We ran r2SCAN on the (100) surface of Ag2HgGeSe4 (space group I-42m) (8.8 Å film) and found that its mean distance to the nearest neighbour is 2.446 Å, its distance between the film's outermost nuclei is 9.057 Å and its shortest distance between two atoms is 2.313 Å.

When the (110) surface of AgAuPdSn (space group F-43m) (9.2 Å film) is calculated with PBEsol (remark: doubtful: the cells may differ in a second way, such as a distortion that only some of them made, so their differences needn't come from the stated change), the surface energy is 0.8 J/m2.

When the (001) facet of orthorhombic TaNb₂Mo₂Si₁₀ (space group Fmmm) (11.4 Å film) is calculated with HSE06, the theoretical band gap is 0.0 eV.

When Mn2Fe2NiPd2 (space group I4mm) is calculated with HSE06, the net moment is 2.1 μB/atom.

When a nanosheet of monoclinic InSb₃S₆ (space group P2₁/m) (1 layer) is calculated with LDA, the hole mass (harmonic mean over directions) is 0.601 m_e.

When niobium on the titanium site in L12 TiIr₃ (space group Pm3̄m) (1 in 8) is calculated with r2SCAN, the substitution energy is 0.3 eV.

We ran SevenNet-l3i5 (machine-learned potential) on neutral antisite indium on the antimony sublattice (site 6 of 6) in monoclinic InGaAl₄Sb₆ (space group Pm) (48-atom cell, from the pure elements) and found that its defect formation energy is 0.8 eV.

We ran HISS on Mn2Fe2CoPd2Ni (space group Fmmm) (remark: doubtful: the run may have ended in a false, metastable or unconverged electronic or spin state) and found that its density of states within about 0.4 eV of the Fermi level is 0.262 states/eV per atom and its spin polarisation near the Fermi level is -28.82 %.

We ran r2SCAN+rVV10 on monoclinic CoNiSi₂ (space group P2₁) (remark: doubtful: it includes the strain energy of another functional's geometry) and found that its energy of formation is -0.5 eV/atom.

We ran r2SCAN on tetragonal NiCu₄ (space group I4/mmm) and found that its energy of formation is 0.0 eV/atom.

When the (001) facet of monoclinic BaH₄O₂Br₂ (space group C2/c) (11.4 Å film) is calculated with HSE06, the electron affinity is 1.6 eV.

When MgCu2SiTe3S (space group Pc) is calculated with HSE06, the volume is 25 Å³/atom.

We ran r2SCAN on tetragonal ordered Sr₀.₇₅Ca₀.₂₅Zn (space group P4/mmm) and found that its density of states within about 0.4 eV of the Fermi level is 0.680 states/eV per atom.

When the (101̄0) facet of hexagonal Na₃Sr₃Sb₂Bi (space group P6̄2m) (21.3 Å film) is calculated with PBEsol, the electron affinity is 2.4 eV.

When cubic MgAuIn (space group F4̄3m) is calculated with r2SCAN (remark: doubtful), the density of states within about 0.4 eV of the Fermi level is 0.419 states/eV per atom.

When monoclinic Bi₂Se₃O₁₀ (space group C2/c) is calculated with r2SCAN+rVV10 (remark: doubtful: it includes the strain energy of another functional's geometry), the energy of formation is -1.1 eV/atom.

When a neutral Zn vacancy (site 4 of 4) in Mg3Zn4Se7 (space group R3m) (42-atom cell) is calculated with r2SCAN+rVV10, the theoretical gap between filled and empty levels is 0.000 eV.

We ran r2SCAN on the neutral calcium self-interstitial in trigonal CaInVF₆ (space group P312) (27-atom cell) and found that its net spin moment of the cell is 8 μB and its largest spin moment on one atom is 2.547 μB.

When monoclinic ordered Sn₀.₂₅Ge₀.₇₅S₀.₅Te₀.₅ (space group Cm) is calculated with HSE06, the theoretical band gap is 0.4 eV.

When a (100) film of SrAu4ZnIn (about 7 Å thick) is calculated with HISS, the theoretical band gap is 0.0 eV.

When the (001) surface of NbMoSi (space group Pnma) (16.1 Å film) is calculated with r2SCAN, the density of states within about 0.2 eV of the Fermi level is 0.743 states/eV per atom.

When the (10-10) surface of CaY3 (space group P63/mmc) (12.6 Å film) is calculated with MGGAC, the work function is 3.2 eV.

When neutral antisite aluminum on the gallium sublattice (5-fold site) in tetragonal Ba₂AuGa₃Al₄ (space group P4̄m2) (30-atom cell) is calculated with r2SCAN, the density of states within about 0.4 eV of the Fermi level is 0.342 states/eV per atom.

We ran PBEsol on the (100) facet of tetragonal ordered Hf₀.₈Ti₀.₂C (space group I4/m) (3.6 Å film) and found that its surface energy is 2.8 J/m2.

When the (10-10) surface of CsVI3 (space group P63/mmc) (20.7 Å film) is calculated with HSE06 (remark: not the ground state), the theoretical band gap is 3.4 eV.

We ran PET-OMat-S (machine-learned potential) on triclinic Fe₅NiIr₅Ga (space group P1) (remark: not the ground state) and found that its energy of formation is -0.1 eV/atom.

We ran HSE06 on the (001) surface of Pd2SnP (space group Pnma) (13.6 Å film) and found that its work function is 4.6 eV.

We ran PBEsol on CaCo4P2 (space group P42/mnm) and found that its density of states within about 0.4 eV of the Fermi level is 0.957 states/eV per atom.

We ran PBEsol on the (110) facet of half-Heusler ErPtSb (4.6 Å film) and found that its theoretical band gap is 0.0 eV.

When the (110) facet of cubic Fr₂RbLuF₆ (space group Fm3̄m) (6.8 Å film) is calculated with HSE06, the theoretical band gap is 6.8 eV.

We ran HSE06 on cubic ScMn₃S₄ (space group Pm3̄m) (remark: not the ground state) and found that its net moment is 1.8 μB/atom.

Measurements on In0.25Ga0.75N (alloy, P63mc) find a band gap of 2.55 eV (film, 105 nm, 295 K, optical transmission). When famatinite-type In₀.₂₅Ga₀.₇₅N is calculated with LDA, the theoretical band gap is 1.2 eV.